Computed values

Ba<sub>3</sub>Sc<sub>4</sub>O<sub>9</sub> (R-3m); HSEsol; computed largest energy gap near the Fermi level 4.887 eV; computed electronic gap between occupied and empty levels 4.887 eV
Li<sub>2</sub>SnF<sub>6</sub> (P4<sub>2</sub>/mnm), neutral F vacancy (VF) (site 1 of 2), periodic cell with 36 atoms; hybrid DFT (HSE06); computed largest energy gap near the Fermi level 3.725 eV; computed electronic gap between occupied and empty levels 2.102 eV; total magnetic moment per cell 1 μB; maximum atom-resolved spin moment 0.417 μB
Mg<sub>2</sub>HfO<sub>4</sub> (I4<sub>1</sub>/amd), neutral O vacancy (VO), periodic cell with 28 atoms; MS-B86bl; computed largest energy gap near the Fermi level 2.379 eV; computed electronic gap between occupied and empty levels 2.120 eV
2H-WSe<sub>2</sub> (P6<sub>3</sub>/mmc), Cr substitutional on W (CrW), on 1 of 8 sublattice sites; hybrid DFT (HSE06); computed largest energy gap near the Fermi level 1.134 eV; computed electronic gap between occupied and empty levels 1.134 eV; vs experiment: undoped WSe2 (layer-type, P63/mmc): band gap 1.2 eV
cubic perovskite MgTlF<sub>3</sub>, neutral Tl vacancy (VTl), periodic cell with 40 atoms; HLE16; computed largest energy gap near the Fermi level 6.232 eV; computed electronic gap between occupied and empty levels 0.000 eV
CaGa<sub>4</sub>O<sub>7</sub> (C2/c), P substitutional on Ga (PGa) (site 2 of 2), on 1 of 8 sublattice sites; hybrid DFT (HSE06); computed largest energy gap near the Fermi level 3.177 eV; computed electronic gap between occupied and empty levels 3.177 eV
ScAl<sub>2</sub>N<sub>3</sub> (Cm); DFT (r2SCAN); computed largest energy gap near the Fermi level 3.896 eV; computed electronic gap between occupied and empty levels 3.896 eV
Zn<sub>2</sub>Si<sub>3</sub>O<sub>8</sub> (C2/m), H substitutional on O (HO) (site 1 of 4), on 1 of 24 sublattice sites; hybrid DFT (HSE06); computed largest energy gap near the Fermi level 2.885 eV; computed electronic gap between occupied and empty levels 1.750 eV; total magnetic moment per cell 1 μB; maximum atom-resolved spin moment 0.071 μB
hexagonal LiO, Re substitutional on Li (ReLi) (site 1 of 2), on 1 of 16 sublattice sites; hybrid DFT (HSE06); computed largest energy gap near the Fermi level 2.525 eV; computed electronic gap between occupied and empty levels 2.276 eV; vs experiment: undoped LiO (P63/mmc): optical gap 3.0 eV (powder, 295 K, UV/Vis diffuse reflectance)
MgCd2Zn4Te7 (R3m), neutral Mg-on-Zn antisite (site 1 of 4), 42-atom cell; DFT (r2SCAN); computed largest energy gap near the Fermi level 1.418 eV; computed electronic gap between occupied and empty levels 1.418 eV
HfSTe (P2<sub>1</sub>/m), Br substitutional on S (BrS), on 1 of 8 sublattice sites; HSE06+D3(BJ); computed largest energy gap near the Fermi level 0.372 eV; computed electronic gap between occupied and empty levels 0.000 eV
ordered Hf<sub>0.5</sub>Zr<sub>0.5</sub>S<sub>0.25</sub>Se<sub>1.75</sub> (P3m1); DFT (r2SCAN); computed largest energy gap near the Fermi level 0.683 eV; computed electronic gap between occupied and empty levels 0.683 eV